DFT-r2SCAN gives cubic Cu₃B₇O₁₃I boracite (remark: has imaginary modes; without LO-TO splitting) an ω_max(Γ) of 1228 cm⁻¹.
r²SCAN+rVV10 gives BiB4O6(OH)3 (P-1) (remark: without LO-TO splitting) an ω_max(Γ) of 3464 cm⁻¹.
r²SCAN+U predicts that Zn₂TiWO₆ (R3, no. 146) (remark: has imaginary modes; without LO-TO splitting) has an ω_max(Γ) of 733 cm⁻¹.
r²SCAN+rVV10 gives Fe4TeSe3 (Amm2) (remark: without LO-TO splitting) an ω_max(Γ) of 272 cm⁻¹.
DFT-r2SCAN predicts that Ag₄MnGe₂S₇ (Cc, no. 9) (remark: without LO-TO splitting) has an ω_max(Γ) of 414 cm⁻¹.
DFT-r2SCAN predicts that ErPO4 (I41/amd) (remark: without LO-TO splitting) has an ω_max(Γ) of 1066 cm⁻¹. As measured, it has a highest zone-centre phonon of 1060 cm⁻¹ (single crystal, 295 K, polarised Raman scattering).
DFT-r2SCAN predicts that CaTiO₃ (R3̄c, no. 167) (remark: has imaginary modes; without LO-TO splitting) has an ω_max(Γ) of 835 cm⁻¹.
DFT-r2SCAN gives LaO(O₂) (Cmcm, no. 63) (remark: without LO-TO splitting) an ω_max(Γ) of 1228 cm⁻¹.